DFT results

DFT (PBE) run on Al2Nb (P6/mmm, #191) finished: average volume per atom = 16 Å3/atom
MACE-MPA-0 (machine-learned potential) run on Li2PbSe4Si (Pmm2, #25), at 2 GPa (remark: doubtful: it relaxed to a cell whose proportions differ from the given one's by over 8%) finished: average volume per atom = 22 Å3/atom
PET-MAD-S 1.6 (machine-learned potential) run on Be5Sc (P6/mmm), -1.5% biaxial strain in the (0001) plane finished: average volume per atom = 10 Å3/atom
GFN1-xTB (tight binding) run on Mo2S3Se (P3m1, #156) (remark: doubtful: it relaxed to a cell whose proportions differ from the given one's by over 8%) finished: average volume per atom = 18 Å3/atom
Stillinger-Weber (force field) run on Cd2S8SeTeZn8 (Pm, #6), uniaxially strained by -1.5% along [100] finished: average volume per atom = 22 Å3/atom
DFT (PBEsol) run on MoO12W3 (P4mm, #99) finished: average volume per atom = 14 Å3/atom
DFT (PBE) run on B6C4Mn14Sr5 (Fmmm, #69) finished: average volume per atom = 12 Å3/atom
MACE-MPA-0 (machine-learned potential) run on AgFe (Cmmm, #65) finished: average volume per atom = 15 Å3/atom
DFT (PBEsol) run on layered hexagonal scandium(III) nitride finished: average volume per atom = 13 Å3/atom [measured: ScN (Fm-3m): volume 10.94 Å³/atom (diffraction)]
MACE-MPA-0 (machine-learned potential) run on Ba3HfO9Ti2 (Cmmm, #65), uniaxially strained by -1% along [100] finished: average volume per atom = 14 Å3/atom
r2SCAN meta-GGA run on MoN2W (Pmm2, #25), uniaxially strained by +1.5% along [010] finished: average volume per atom = 10 Å3/atom
DFT (PBE) run on Ga5AlP6 (Cm) finished: average volume per atom = 21 Å3/atom
DFT-LDA run on O8Ta3W (Cm, #8), at 6 GPa finished: average volume per atom = 12 Å3/atom
rev-vdW-DF2 run on sphalerite zinc monoselenide finished: average volume per atom = 24 Å3/atom [measured: volume 22.76 Å³/atom (diffraction)]
DFT (PBE) run on K2MgCrF6 (I4/mmm) finished: average volume per atom = 14 Å3/atom
SevenNet-0 (machine-learned potential) run on BiCuF4 (R-3m, #166) finished: average volume per atom = 15 Å3/atom
r2SCAN meta-GGA run on Hg2Mg2S3Se (P3m1, #156) finished: average volume per atom = 25 Å3/atom
DFT-LDA run on Mg3O5Zn2 (I4/mmm, #139), at 5 GPa finished: average volume per atom = 9 Å3/atom
rev-vdW-DF2 run on rock-salt GeS (Fm-3m) finished: average volume per atom = 20 Å3/atom [measured: GeS (Pnma): volume 20.48 Å³/atom (diffraction)]
r2SCAN meta-GGA run on Co5RuTaTi (Pmm2, #25), biaxial ε∥ = +2%, (100) plane finished: average volume per atom = 12 Å3/atom
r2SCAN meta-GGA run on TlBiS2 (R-3m), at 0.5 GPa finished: average volume per atom = 27 Å3/atom [measured: TlBiS2 (R-3m) at ambient pressure: volume 26.59 Å³/atom (295 K, diffraction)]
DFT (PBE) run on Al3AsSb2 (P3m1, #156), biaxial ε∥ = +1.5%, (11-20) plane finished: average volume per atom = 29 Å3/atom
PBE+U run on CoCsO9P3 (P1, #1) finished: average volume per atom = 17 Å3/atom
PET-OMat-S (machine-learned potential) run on CeCsO2 (P4/mmm, #123), uniaxially strained by +1% along [001] finished: average volume per atom = 24 Å3/atom
SevenNet-l3i5 (machine-learned potential) run on Hf2O8TiZr (I-4, #82) finished: average volume per atom = 11 Å3/atom
DFT (PBEsol) run on AsBaNiO6Sr (I-4m2, #119) finished: average volume per atom = 12 Å3/atom
DFT-LDA run on InB4As5 (R3m) finished: average volume per atom = 16 Å3/atom
PET-OMat-S (machine-learned potential) run on CrMo4N6V (P3m1, #156) finished: average volume per atom = 10 Å3/atom
GFN1-xTB (tight binding) run on MoNbS8W2 (P3m1, #156) finished: average volume per atom = 17 Å3/atom
PET-OMat-S (machine-learned potential) run on fcc palladium finished: average volume per atom = 15 Å3/atom [measured: volume 14.71 Å³/atom (diffraction)]
DFT (PBEsol) run on MgZnTe2 (R3m) finished: average volume per atom = 31 Å3/atom
PBE+D3(BJ) run on tungsten(VI) sulfide (WS3) (P4/nmm, #129) finished: average volume per atom = 28 Å3/atom